DFT results

Crystal & Symmetry & System & Functional & Calculated band gap [eV] & measured \\
\hline
CdLi$_{2}$S$_{4}$Si & I$\bar{4}$ & - & r2SCAN+D4 & 3.81 & CdLi2S4Si (Pmn21): band gap = 3.76 eV \\
H$_{6}$Mg$_{2}$Ru (111) surface & Fm$\bar{3}$m & slab thickness = 11.4 Å & HSE12 & 4.95 & - \\
SrMg2Cu2Sn2 & R-3m & (10-11) surface, 11.5 Å film & HSE & 0.00 & - \\
WTi2O6 & - & (10-10) film, about 13 Å thick (on the ordered crystal's own axes), with Mo for the outermost Ti & HISS & 0.00 & - \\
AgLaO$_{8}$Se$_{2}$ & P$\bar{3}$m1 & - & ωB97X & 8.94 & - \\
GaIn$_{3}$P$_{4}$ (100) surface & I$\bar{4}$2m & slab thickness = 5.8 Å & r2SCAN+D3(BJ)-ATM & 1.16 & In0.75Ga0.25P (P63mc): band gap = 1.6 eV (nanostructure, 10 K, photoluminescence assigned to band-to-band emission) \\
CaYPt2 & Fm-3m & - & HSEsol & 0.00 & - \\
BaCuGa$_{2}$ (001) surface & Cmcm & slab thickness = 7.1 Å & r2SCAN+D3(BJ)-ATM & 0.00 & - \\
Ru$_{5}$SnTi$_{4}$ (110) surface & P4/mmm & slab thickness = 4.3 Å & HSE & 0.00 & - \\
MnFe3PdNi5 & Pmm2 & - & GGA-PBEsol & 0.00 & - \\
BeP$_{2}$Rb$_{4}$ (11$\bar{2}$0) surface & R$\bar{3}$m & slab thickness = 8.6 Å & HSE & 0.73 & - \\
Al$_{5}$MnRh$_{6}$ (010) surface & Cmmm & slab thickness = 6.3 Å & PBEsol+DMFT & 0.00 & - \\
Fe$_{5}$Ir (010) surface & Cmmm & slab thickness = 13.0 Å & PBEsol+DMFT & 0.00 & - \\
CaRuBN & P4/nmm & - & GGA-PBEsol & 0.00 & - \\
RhCo & P4mm & (110) surface, 5.5 Å film & GGA-PBEsol & 0.00 & - \\
HfS$_{3}$Se$_{3}$Zr$_{2}$ & Cm & - & HSE06+D3 & 1.33 & - \\